Relaxed structures from a DFT study of Nb on Si's site in Si2ON2 (Cmc21)

They can include metastable forms and reference structures, such as a clean host or a free molecule. Learned potentials proposed many of the starting structures, and made any amorphous part.

A periodic cell (N32NbO16Si31, charge -4, atomic moments summing to 0.5 μB), relaxed in r2SCAN with forces of up to 0.32 eV/Å left:
80
Lattice="8.8846 -5.5009 0 -8.8846 -5.5009 0 0 -5.5009 -9.712" pbc="T T T"
Si -2.888 -13.016 -9.707
Si -1.643 -10.204 -9.703
Si 1.559 -10.178 -9.687
Si 7.555 -10.223 -9.686
Si 2.798 -7.367 -9.672
O -4.464 -12.666 -9.5
O -0.049 -9.911 -9.459
Nb 1.081 -15.086 -9.421
O 0.201 -13.538 -9.259
N -5.692 -8.798 -9.088
N -2.04 -11.701 -8.954
N -2.593 -8.953 -8.977
N 6.334 -9.031 -8.993
N 2.47 -8.934 -8.954
N -1.859 -6.287 -8.95
N 2.061 -11.631 -8.945
N 1.888 -6.222 -8.903
Si -6.114 -9.136 -7.473
Si -1.585 -11.853 -7.312
Si 1.583 -11.867 -7.317
Si -2.985 -9.113 -7.287
Si 2.857 -9.092 -7.285
Si 6.022 -9.144 -7.334
Si -1.529 -6.386 -7.297
Si 1.565 -6.324 -7.281
O -0.011 -12.015 -7.003
O 4.44 -9.411 -7.042
O -4.506 -9.437 -6.893
O 0.005 -6.729 -6.882
N -2.46 -13.137 -6.553
N -2.009 -10.352 -6.552
N 2.427 -13.127 -6.541
N 1.976 -10.354 -6.523
N 6.901 -10.391 -6.525
N -2.51 -7.614 -6.537
N 2.484 -7.611 -6.506
N 2.065 -4.928 -6.421
Si -1.589 -10.21 -4.891
Si 1.587 -10.196 -4.854
Si -6.068 -7.468 -4.895
Si -2.901 -7.482 -4.874
Si 6.029 -7.478 -4.89
Si 2.864 -7.449 -4.855
Si -1.575 -4.741 -4.874
Si 1.604 -4.72 -4.843
O -0.013 -9.874 -4.671
O -4.474 -7.161 -4.636
O 4.46 -7.149 -4.638
O -0.002 -4.436 -4.617
N -1.945 -11.73 -4.144
N 1.939 -11.711 -4.117
N -2.513 -8.983 -4.102
N 6.408 -8.982 -4.121
N -6.445 -8.936 -4.067
N 2.49 -8.94 -4.1
N -1.984 -6.237 -4.098
N 1.972 -6.206 -4.061
Si 7.309 -6.362 -2.456
Si -2.887 -9.157 -2.414
Si 2.831 -9.096 -2.388
Si -1.588 -6.388 -2.424
Si -7.321 -6.262 -2.405
Si 1.586 -6.335 -2.408
Si -2.875 -3.623 -2.447
Si 2.819 -3.541 -2.402
O -0.008 -12.215 -2.277
O 4.44 -9.422 -2.263
O -4.488 -9.384 -2.207
O -0.003 -6.648 -2.24
N -2.029 -10.418 -1.689
N 1.86 -10.272 -1.749
N -2.498 -7.632 -1.678
N 6.445 -7.648 -1.701
N -6.421 -7.545 -1.653
N 2.575 -7.512 -1.709
N -1.977 -4.877 -1.676
N 1.898 -4.799 -1.661
Si 3.07 -7.319 -0.047
O 4.579 -6.666 -0.012
Si -2.854 -1.892 -0.037
